rock-salt SrTe, -1% uniaxial strain along [001] by LDA => theoretical smallest direct gap 2.275 eV; vs observed: unstrained SrTe (Fm-3m): smallest direct gap 3.6 eV (optical spectroscopy)